DFT results

Formula	Space group	Case	Functional	Remark	Result	experiment
Th₂N₂Se	I4/mmm, no. 139	-	PBEsol	doubtful	electron band mass 0.33 m0	-
Cu₆SeS₅	P3m1, no. 156	-	PBE	doubtful: it includes the strain energy of another functional's geometry	E_form -0.2 eV per atom	-
MgZnO2	Pmn21	-1.5% uniaxial strain along [001]	MACE-MPA-0 (machine-learned potential)	-	volume 12 Å3/atom	-
BiSbSeTe₂	-	isolated sheet	revPBE	-	E_form -0.3 eV per atom	-
Sr₂TiRuO₆	I4/m, no. 87	+3% strain along the [001] axis, no transverse cell relaxation	PBE	-	magnetic moment 0.2 μB/atom	-
Ti₅Ga₄	P6₃/mcm, no. 193	-2.4% (0001) biaxial strain, out-of-plane dimension fixed	PBEsol	-	calculated bandgap energy 0.0 eV	-
19H-SiC	-	-	PBEsol	-	volume 10 Å3/atom	volume = 10.34 Å³/atom (diffraction)
ZnSiN₂	R3m, no. 160	-	HSE06	-	calculated lowest direct bandgap 1.841 eV	-
C₂GeSi₅	Cm, no. 8	-	PBEsol	-	E_form 0.4 eV per atom	-
Sn4S7Se	R3m	+3.6% biaxial strain in the (0001) plane	PBEsol	-	reciprocal of the direction-averaged inverse hole effective mass 0.740 m0; ΔE vs. the undeformed cell 15.70 meV/atom; mean biaxial stress (tension positive) 2.826 GPa	-
CoNi2Cu	P2/m	-3.6% biaxial strain in the (010) plane	PBEsol	-	volume 10 Å3/atom	-
HgSnSeTe	P4/mmm, no. 123	-	LDA	-	E_form -0.2 eV per atom	-